Calculated properties

AlIn2GaO6 (R3), in the unit cell of ScIn2GaO6
functional: r2SCANh
calculated bandgap: 2.75 eV

rhombohedral AgBiSe2 (R-3m)
functional: r2SCAN
remark: without LO-TO splitting
highest Γ-point phonon frequency: 156 cm⁻¹

YAlN2 (P-6m2)
functional: r2SCAN
average volume per atom: 14.0 Å³ per atom

3C-SiC, under biaxial strain of +2% in the (001) plane, other dimensions fixed
functional: GFN1-xTB (tight binding)
calculated E_g^dir: 3.773 eV
experimental value: unstrained SiC (3C, F-43m): smallest direct gap 6.0 eV (298 K)

Be2PI (P3m1), in the unit cell of Be2AsI
functional: LDA
remark: doubtful
compression modulus: 36 GPa

rocksalt ScN
functional: SevenNet-0 (machine-learned potential)
average volume per atom: 11.5 Å³ per atom
experimental value: volume 10.94 Å³/atom (diffraction)

InTe (R3m)
functional: SevenNet-l3i5+D3(BJ) (machine-learned potential)
lowest optical phonon frequency at Γ (imaginary shown as negative): 28.24 cm⁻¹

CoAg2Cu5 (P3m1)
functional: EAM (force field)
compression modulus: 122 GPa

In2Ga3P5 (R3m)
functional: GFN1-xTB (tight binding)
lowest optical phonon frequency at Γ (imaginary shown as negative): 37.43 cm⁻¹

B1 PbSe
functional: r2SCAN
remark: without LO-TO splitting
highest Γ-point phonon frequency: 28 cm⁻¹
experimental value: zone-centre TO phonon 5.4 meV, or 43.6 cm⁻¹ (far-infrared reflection)

zincblende ZnS (F-43m), under biaxial strain of +3% in the (001) plane, other dimensions fixed
functional: PBE+D3
remark: without LO-TO splitting
highest Γ-point phonon frequency: 256 cm⁻¹
experimental value: unstrained ZnS (F-43m): highest zone-centre phonon 277 cm⁻¹ (Raman scattering at room temperature)

Ga6P5As (Cm)
functional: r2SCAN
remark: doubtful
conduction-band effective mass: 0.31 m₀

HfWTi2O8 (Pmm2), +0.75% biaxial strain in the (001) plane
functional: PET-MAD-S 1.6 (machine-learned potential)
remark: doubtful: it relaxed to a cell whose proportions differ from the given one's by over 8%
energy difference ΔE with respect to the unstrained lattice: 0.174 meV/atom
average in-plane normal stress (+ tensile, − compressive): 0.610 GPa

In2Cu (I4/mcm), under 20 GPa pressure
functional: PBE+D3(BJ)
electronic density of states near the Fermi level (within about 0.2 eV): 0.311 states/eV per atom
enthalpy with the Fm-3m phase taken as zero: -148.2 meV/atom

Ni2SeS (P-6m2)
functional: PET-OMat-S (machine-learned potential)
average volume per atom: 14.4 Å³ per atom

Cs2Ni2Cl3I3 (Cm), uniaxially strained by +0.5% along [001]
functional: PBE
maximum first-shell bond length around iodine: 2.774 Å
average lateral strain: -0.128 %

TiO2 (P3221), uniaxially strained by -1.6% along [1-100]
functional: PBEsol
average volume per atom: 19.6 Å³ per atom
experimental value: unstrained TiO2 (P42/mnm): volume 10.39 Å³/atom (300 K, diffraction)

Cs2SnBr6 (Fm-3m), on the lattice of Cs2SnI6
functional: PBE
mean nearest-neighbour distance: 3.023 Å
average Br-site bond length (first coordination sphere): 2.667 Å

WNbO4 (Cmmm), under biaxial strain of +1.5% in the (001) plane
functional: rev-vdW-DF2
electronic density of states near the Fermi level (within about 0.2 eV): 0.507 states/eV per atom
energy difference ΔE with respect to the unstrained lattice: 8.143 meV/atom
average in-plane normal stress (+ tensile, − compressive): 7.686 GPa

InGaO3 (R3c), under biaxial strain of +0.8% in the (11-20) plane
functional: PET-MAD-S 1.6 (machine-learned potential)
average volume per atom: 11.1 Å³ per atom
experimental value: unstrained InGaO3 (P63/mmc): volume 11.42 Å³/atom (diffraction)

Ca3AsPO8 (R3m)
functional: PBE
remark: doubtful
hole eff. mass (directional harmonic avg.): 2.829 m₀

ZrTaGe2Si2 (C2)
functional: PBEsol
mass per unit volume: 8.258 g/cm^3
mean nearest-neighbour distance: 2.624 Å
lattice parameter along the a axis: 5.007 Å
b: 8.588 Å
cell length c: 5.087 Å
lattice angle β of the conventional cell: 119.5 deg

RhCo3 (P-6m2)
functional: SCAN
average volume per atom: 11.5 Å³ per atom

CuVOTe (P4/nmm), under biaxial strain of +1% in the (001) plane
functional: PBE+U
electronic density of states near the Fermi level (within about 0.2 eV): 0.268 states/eV per atom
spin polarization near the Fermi level: 55.84 %
largest local spin magnetic moment μ_spin: 2.021 μB

Hf2CN (Pm), shear strain of +2.4% between the [001] and [100] directions
functional: r2SCAN
electronic density of states near the Fermi level (within about 0.4 eV): 0.209 states/eV per atom
energy difference ΔE with respect to the unstrained lattice: 4.325 meV/atom
shear component of the stress tensor: 4.848 GPa

CaCu5-type YCu5 (P6/mmm), under biaxial strain of -0.5% in the (0001) plane
functional: PET-OMat-S (machine-learned potential)
average volume per atom: 14.8 Å³ per atom
experimental value: unstrained YCu5 (P6/mmm): volume 14.81 Å³/atom (diffraction)

TaW3Ag (Cm), under 2.5 GPa pressure
functional: PBEsol
electronic density of states near the Fermi level (within about 0.2 eV): 0.626 states/eV per atom

InGaSe2 (R3m)
functional: HSE06@PBE
calculated E_g^dir: 0.947 eV

NaCuH2O2 (C2)
functional: HSE03
calculated E_g^dir: 4.085 eV

Ta3W2Ru5 (P2/m), under 12 GPa pressure
functional: PBE
lattice parameter along the a axis: 6.870 Å
b: 2.956 Å
cell length c: 7.448 Å
mass per unit volume: 15.69 g/cm^3
mean nearest-neighbour distance: 2.609 Å
shortest W nearest-neighbour distance: 2.609 Å

full-Heusler LiRhGa2
functional: PW91
calculated bandgap: 0.00 eV
experimental value: band gap 0 eV (a metal, no gap)

Mg6SnZnSe8 (C2/m)
functional: SCAN
remark: doubtful: it includes the strain energy of another functional's geometry
E_form: -1.13 eV/atom